Simulation summary

Calculations on Li2AgP [P63/mmc] with PBEsol yield a mean density of states in a window of roughly ±0.4 eV centred on E_F of 0.075 states/eV per atom.
Calculations on a neutral vacancy on the Sc sublattice (V_Sc) in orthorhombic In2ScN3 (indium scandium nitride) [#36] (vs. pure elements, 24 atoms/cell) with r²SCAN (remark: doubtful: it includes the strain energy of another functional's geometry) yield a formation energy E_f of 9.99 eV.
Calculations on monoclinic Mg2Cd3ZnO6 (magnesium cadmium zinc oxide) [#12] with PBE yield an average distance from Mg to its 6 nearest neighbors of 2.170 Å and an average distance from Cd to its 6 nearest neighbors of 2.362 Å.
With r²SCAN, we obtain for the (11-20) surface of In5P2AsSb2 [R3m] (6.5 Å film) a surface energy γ of 0.53 J m-2.
Calculations on orthorhombic GeNi2SiTi2 [#31] with PBE yield a mean density of states in a window of roughly ±0.4 eV centred on E_F of 0.571 states/eV per atom and a mixing enthalpy with respect to Pnma TiNiGe and Pnma TiNiSi of 0.461 meV/atom.
With PET-OMat-S (machine-learned potential), we obtain for a hexagonal Ni2SSe(11-20) slab [#187] (3.6 Å thick film) a surface energy γ of 0.14 J m-2.
With PBEsol, we obtain for tetragonal Ti-Ag-Al compound TiAgAl2 [#123] a lattice parameter a of 2.872 Å, a cell length c of 7.683 Å, a density ρ of 5.496 g/cm^3, a nearest-neighbor distance averaged over all atoms of 2.792 Å and a shortest interatomic distance of 2.789 Å.
With HSE06, we obtain for an α-cristobalite silica(001) slab [#92] (5.3 Å thick film) a calculated lowest direct band-gap energy E_dir of 4.972 eV. In experiments on bulk SiO2 (P42/mnm), the optical gap is 8.75 eV (single crystal, 290 K, optical absorption threshold).
With SevenNet-0+D3(BJ) (machine-learned potential), we obtain for an ilmenite-type magnesium metastannate(11-20) slab [#148] (5.3 Å thick film) a surface energy γ of 1.53 J m-2.
With PBE, we obtain for monoclinic Al2AsSb [#8] an average distance from As to its 4 nearest neighbors of 2.512 Å.
With SevenNet-l3i5+D3(BJ) (machine-learned potential), we obtain for rhombohedral Br3CsI3KS [#160] a ΔH_f of -1.01 eV per atom.
Calculations on the (110) surface of TiRhCoAl [P4mm] (4.2 Å film) with PET-OMat-S (machine-learned potential) yield a surface energy γ of 1.76 J m-2.
Calculations on a L10 CuNi(110) slab (5.2 Å thick film) with EAM (force field) yield a surface energy γ of 1.68 J m-2.
Calculations on a Ga substitutional on Si (Ga_Si) in tetragonal tungsten disilicide [#139] (25% Ga doping) with LDA yield a mean density of states in a window of roughly ±0.4 eV centred on E_F of 0.288 states/eV per atom.
Calculations on Hf6ZrSnO16 [Amm2] with PBEsol yield an effective mass of electrons of 1.03 mₑ.
Calculations on an O substitutional on F (O_F) in tetragonal CaF2 (calcium fluoride) [#139] (doped with 6.25% oxygen and biaxially strained by -2% in the (001) plane) with PBEsol yield a lattice parameter a of 3.760 Å, a cell length c of 5.534 Å, an avg. dopant–NN distance (4 neighbors) of 2.347 Å and a change in cell volume per atom of 0.750 %.